Simulation summary

CsPbI2Br [Pmmm, No. 47], Pmmm prior to relaxation by GW (G0W0 from PBE) => computed band gap 2.95 eV
SiO2 [P6322, No. 182] by non-SCC DFTB (tight binding) => average volume per atom 14.7 Å³ per atom [observed: SiO2 (P3221): volume = 12.57 Å³/atom (diffraction)]
W4SeS7 [Cm], -3.6% biaxial strain in the (100) plane, other dimensions held by PBE+D3(BJ) => mean NN distance 2.395 Å, shortest W–neighbor distance in the first coordination shell 2.382 Å, longest W–X distance (X = first-shell neighbor) 2.509 Å
InGaAlP3 [P3m1, No. 156] by GFN1-xTB (tight binding) => G_H 33.05 GPa, E_Hill 85.86 GPa, elastic modulus C11 119.1 GPa, elastic modulus C12 48.60 GPa, elastic modulus C13 42.39 GPa, elastic modulus C33 135.7 GPa
ordered Cd0.5Zn0.5Se0.5Te0.25S0.25 [P3, No. 143] by PET-MAD-S 1.6+D3(BJ) (machine-learned potential) => K_0 55 GPa
PbHgTe2 [R3m, No. 160], +1.2% (0001) biaxial strain by r2SCAN+D3(BJ) => computed minimum vertical band gap 0.823 eV
cubic InN, ε = +2% along [111], all other strain components zero by PET-OMat-S (machine-learned potential) (remark: without LO-TO splitting) => top zone-centre optical mode 423 1/cm [observed: InN (F-43m): highest zone-centre phonon = 457 cm⁻¹ (film, Raman scattering)]
Ca2AgIn [Amm2, No. 38] by PBEsol => average volume per atom 27.5 Å³ per atom
Ta2WC3 [C2/m, No. 12], under an applied pressure of 15 GPa by LDA => D(E) averaged from about 0.4 eV below to about 0.4 eV above E_F 0.347 states/eV per atom
CuGaO2 [P3m1, No. 156] by PBEsol => unit-cell parameter a 3.182 Å, cell parameter along the c axis 5.422 Å, calculated density 5.774 g cm⁻³, mean NN distance 1.898 Å [observed: CuGaO2 (R-3m): density = 6.034 g/cm³ (X-ray)]
LiFeS2O8 [C2/m, No. 12], under an applied pressure of 2 GPa by PBEsol => average volume per atom 10.7 Å³ per atom
Zr2TiVSi4 [Pmm2, No. 25] by PBEsol => formation enthalpy -0.58 eV atom⁻¹